## ordered Hg₀.₅Cd₀.₅Se₀.₅Te₀.₅ (Pmm2, No. 25)
DFT (PBE) results
remark: without LO-TO splitting
maximum zone-center phonon frequency (no LO-TO splitting): 157 cm^-1

## Br1 S1 Sb1 (Pnma, No. 62), (001) in-plane biaxial strain of +2.25%
PBE+D3(BJ) results
remark: without LO-TO splitting
maximum zone-center phonon frequency (no LO-TO splitting): 315 cm^-1

## Ag1 Au1 Pd2 (Cmmm, No. 65)
DFT (LDA) results
remark: without LO-TO splitting
maximum zone-center phonon frequency (no LO-TO splitting): 211 cm^-1

## HgZn5Se3Te3 (P3m1)
DFT (PBEsol) results
remark: without LO-TO splitting
maximum zone-center phonon frequency (no LO-TO splitting): 231 cm^-1

## ordered AlP₀.₅As₀.₂₅Sb₀.₂₅ (Pmm2, No. 25), +1% axial strain in the [010] direction
GFN1-xTB (tight binding) results
remark: without LO-TO splitting
maximum zone-center phonon frequency (no LO-TO splitting): 403 cm^-1

## YAH (YAlO₃)
DFT (r2SCAN) results
remark: without LO-TO splitting
maximum zone-center phonon frequency (no LO-TO splitting): 874 cm^-1

## FeSi-type CoSi, +2% [001] uniaxial strain, lateral dimensions fixed
DFT (PBE) results
remark: without LO-TO splitting
maximum zone-center phonon frequency (no LO-TO splitting): 413 cm^-1
measured: unstrained CoSi (P213): highest zone-centre phonon = 420 cm⁻¹ (single crystal, infrared reflectivity)

## C2 Ta1 Zr1 (R3̄m, No. 166)
DFT (PBEsol) results
remark: without LO-TO splitting
maximum zone-center phonon frequency (no LO-TO splitting): 695 cm^-1

## GePbCSn (R3m)
DFT (LDA) results
remark: without LO-TO splitting
maximum zone-center phonon frequency (no LO-TO splitting): 543 cm^-1

## Ca4 Hf1 O6 (R3̄c, No. 167)
SevenNet-0 (machine-learned potential) results
remark: without LO-TO splitting
maximum zone-center phonon frequency (no LO-TO splitting): 663 cm^-1

## ordered Ta₀.₇₅Nb₀.₂₅Co₂ (R3m, No. 160)
PET-OMat-S (machine-learned potential) results
remark: without LO-TO splitting
maximum zone-center phonon frequency (no LO-TO splitting): 357 cm^-1

## In1 P1
PBE+D3(BJ) results
remark: without LO-TO splitting
maximum zone-center phonon frequency (no LO-TO splitting): 299 cm^-1
measured: highest zone-centre phonon = 306.9 cm⁻¹ (zinc blende (B3), confocal micro-Raman)

## Ce1 Ru2 Si2 (I4/mmm, No. 139)
DFT (PBE) results
remark: without LO-TO splitting
maximum zone-center phonon frequency (no LO-TO splitting): 385 cm^-1

## Al2 Ca1 S4 (Fd3̄m, No. 227)
DFT (r2SCAN) results
remark: without LO-TO splitting
maximum zone-center phonon frequency (no LO-TO splitting): 400 cm^-1

## ordered Mg₀.₂₅Cd₀.₂₅Zn₀.₅O (Amm2, No. 38)
PBEsol+D3 results
remark: without LO-TO splitting
maximum zone-center phonon frequency (no LO-TO splitting): 592 cm^-1

## KCuTiN2 (P-4m2), +0.5% biaxial strain in the (001) plane
DFT (LDA) results
remark: without LO-TO splitting
maximum zone-center phonon frequency (no LO-TO splitting): 554 cm^-1